Computed values

[r2SCAN] silver tetracyanoborate (P-43m, cubic), [001] axis strained by -3%, remaining dimensions unchanged: calculated smallest direct gap = 4.614 eV
[HSE06] Mg6ZrS8 (Fm-3m): calculated smallest direct gap = 3.044 eV
[HSE06] CuAlTe2 (I-42d), at 0.5 GPa: calculated smallest direct gap = 2.271 eV; vs experiment: CuAlTe2 (chalcopyrite, I-42d) at ambient pressure: band gap = 2.06 eV (300 K)
[DD-RSH-CAM] CH5NO2 (Pc, monoclinic), 4 GPa: calculated smallest direct gap = 9.054 eV
[GW (G0W0@HSE06)] kesterite Ag2ZnSnTe4: calculated smallest direct gap = 0.980 eV
[HSE06] GaAl3N4 (P-43m, cubic), biaxially strained by -0.75% in the (001) plane: calculated smallest direct gap = 4.618 eV; vs experiment: GaAl3N4 (alloy, P63mc): band gap = 5.2 eV (film, doped, 295 K, photoluminescence)
[evGW0@PBEsol] CsRbCd2P2 (P4mm, tetragonal), cell parameters taken from CsRbCd2As2: calculated smallest direct gap = 0.985 eV
[MS-PBEl] MgHgSe2 (P3m1), on the lattice of MgHgS2: calculated smallest direct gap = 0.518 eV
[PBEsol] Sc2InN3 (I4/mmm, tetragonal), 20 GPa: calculated smallest direct gap = 0.352 eV
[LAK] SrMgHgN2 (I4mm, tetragonal): calculated smallest direct gap = 1.015 eV
[HSE06] Mg2CdO3 (Immm, orthorhombic): calculated smallest direct gap = 3.970 eV
[HSE06] tantalum pentoxide (C2/m, monoclinic), 3 GPa: calculated smallest direct gap = 3.601 eV; vs experiment: Ta2O5 (Amm2) at ambient pressure: band gap = 4.0 eV (powder, diffuse reflectance)
[GW (G0W0@r2SCAN)] In2GaAlAs4 (R3m, rhombohedral): calculated smallest direct gap = 0.961 eV
[DD-r2SCANH] SrCaGe2Se4 (P2/m), +1.2% biaxial strain in the (001) plane: calculated smallest direct gap = 2.065 eV
[r2SCAN+D3(BJ)] tetragonal zinc diphosphide, +4.5% [001]/[100] shear strain: calculated smallest direct gap = 1.747 eV; vs experiment: unstrained ZnP2 (P43212): smallest direct gap = 2.46 eV (at an unstated temperature)
[HSE06] InGa2BPN3 (Cm, monoclinic): calculated smallest direct gap = 0.656 eV, hole mass (harmonic mean over directions) = 0.283 m_e